monoclinic Cs3NiO2(O2)2 (C2/c)
functional: r²SCAN+U
volume: 22.7 Å³/atom

orthorhombic CeMgW2B8 (cerium magnesium tungsten boride) (Amm2)
functional: r²SCAN
volume: 10.5 Å³/atom

alpha-manganese(IV) oxide
functional: r²SCANh
calculated least direct gap: 2.77 eV
density: 4.35 g/cm³
observed: density = 4230 kg/m³ (cryptomelane, α); MnO2 (pyrolusite, P42/mnm): band gap = 0.25 eV

Ti2Sn (P63/mmc)
functional: r²SCAN
volume: 18.2 Å³/atom
observed: volume = 17.81 Å³/atom (diffraction)

orthorhombic LaYS3 (lanthanum yttrium sulfide) (Cmcm)
functional: r²SCAN
density: 4.38 g/cm³
energy above competing phases: -1 meV/atom
cohesive energy: 5.86 eV/atom

monoclinic Li2Mn3O(BO3)2 (Cc)
functional: r²SCAN
calculated least direct gap: 2.28 eV

monoclinic Y-Ru-Zn compound Y2RuZn3 (P21/m)
functional: r²SCAN
density: 6.85 g/cm³
energy above competing phases: 23 meV/atom
cohesive energy: 3.56 eV/atom
states at Fermi level: 0.63 per eV per atom

cubic Mn9Fe4Si3 (manganese iron silicide) (P-43m)
functional: r²SCAN
density: 7.05 g/cm³
cohesive energy: 3.98 eV/atom
states at Fermi level: 0.43 per eV per atom